GGA-PBEsol run on beta-Sn, +4.5% biaxial strain in (001), no Poisson relaxation finished: bulk resistivity at room temperature = 15.2 micro-ohm cm; vs experimental value: unstrained Sn (I41/amd): resistivity = 11.5 μΩ cm (polycrystal, 273 K, handbook value)
GGA-PBEsol run on Co2LaB2 in I4/mmm, +1% [001] uniaxial strain finished: bulk resistivity at room temperature = 21.2 micro-ohm cm; vs experimental value: unstrained Co2LaB2 (I4/mmm): resistivity = 70 μΩ cm (polycrystal, 300 K, DC four-probe)
GGA-PBEsol run on Mo2CGe in P63/mmc, on the lattice of Ti2CGe finished: bulk resistivity at room temperature = 27.0 micro-ohm cm
GGA-PBEsol run on B2 AlCo, +2.25% biaxial strain in (111), no Poisson relaxation finished: bulk resistivity at room temperature = 4.4 micro-ohm cm; vs experimental value: unstrained AlCo (Pm-3m): resistivity = 14 μΩ cm (295 K)
GGA-PBEsol run on WNbGe4 in P4/mmm finished: bulk resistivity at room temperature = 18.7 micro-ohm cm
GGA-PBEsol run on rock-salt HfC, +2% biaxial strain in (001), no Poisson relaxation finished: bulk resistivity at room temperature = 15.7 micro-ohm cm; vs experimental value: unstrained HfC (cubic, Fm-3m): resistivity = 40 μΩ cm (293 K)
GGA-PBEsol run on TiZrN in Pmn21 finished: bulk resistivity at room temperature = 27.9 micro-ohm cm
r²SCAN run on hexagonal close-packed Y finished: bulk resistivity at room temperature = 61.1 micro-ohm cm; vs experimental value: resistivity = 60.2 μΩ cm (α, 293 K)
GGA-PBEsol run on TiMoN in P3m1 finished: bulk resistivity at room temperature = 15.9 micro-ohm cm
GGA-PBEsol run on Al2Ti4CN in P-3m1 finished: bulk resistivity at room temperature = 29.9 micro-ohm cm; vs experimental value: Ti2AlC0.5N0.5 (alloy, MAX phase, P63/mmc): resistivity = 36 μΩ cm (300 K, residual resistivity ratio 2.86)
GGA-PBEsol run on famatinite Cu3SbS4, at a pressure of 12 GPa (remark: doubtful) finished: bulk resistivity at room temperature = 133.1 micro-ohm cm
r²SCAN run on 9R Li finished: bulk resistivity at room temperature = 9.2 micro-ohm cm; vs experimental value: Li (Im-3m): resistivity = 8.47 μΩ cm (273 K)
r²SCAN run on body-centered cubic Na finished: bulk resistivity at room temperature = 3.0 micro-ohm cm; vs experimental value: resistivity = 4.6 μΩ cm (bcc, 293 K)
r²SCAN run on ZnBa in Pm-3m, lattice parameters set to BaCd values finished: bulk resistivity at room temperature = 36.7 micro-ohm cm
GGA-PBEsol run on Ta2Re3 in R-3m finished: bulk resistivity at room temperature = 13.6 micro-ohm cm
GGA-PBEsol run on rock-salt ZrC in Fm-3m, +3.38% shear strain between [110] and [001] finished: bulk resistivity at room temperature = 16.1 micro-ohm cm; vs experimental value: unstrained ZrC (Fm-3m): resistivity = 68 μΩ cm
GGA-PBEsol run on rock-salt YS in Fm-3m, +1.6% biaxial strain in the (001) plane (remark: doubtful) finished: bulk resistivity at room temperature = 23.6 micro-ohm cm
GGA-PBEsol run on In in I4/mmm finished: bulk resistivity at room temperature = 7.7 micro-ohm cm; vs experimental value: resistivity = 8.33 μΩ cm (273 K)
GGA-PBEsol run on Zr2CN in P-3m1 finished: bulk resistivity at room temperature = 27.7 micro-ohm cm
GGA-PBEsol run on Al3NiPtIr in P4mm finished: bulk resistivity at room temperature = 14.0 micro-ohm cm
r²SCAN run on CaF2-type Ga2Au, lattice parameters set to PtGa2 values finished: bulk resistivity at room temperature = 11.5 micro-ohm cm; vs experimental value: unstrained Ga2Au (Fm-3m): resistivity = 12.9 μΩ cm (293 K, quoted from Jan and Pearson)
r²SCAN run on Al in Fm-3m, -0.75% biaxial strain parallel to (001) (remark: doubtful: the k-mesh, or the interpolation on it, may be too coarse) finished: bulk resistivity at room temperature = 2.0 micro-ohm cm; vs experimental value: unstrained Al (Fm-3m): resistivity = 2.65 μΩ cm (293 K)
GGA-PBEsol run on GeP3 in R-3m finished: bulk resistivity at room temperature = 24.7 micro-ohm cm
r²SCAN run on fluorite-type LaH2 in Fm-3m, -0.5% biaxial strain in the (001) plane finished: bulk resistivity at room temperature = 21.4 micro-ohm cm; vs experimental value: unstrained LaH2 (Fm-3m): resistivity = 30 μΩ cm (295 K)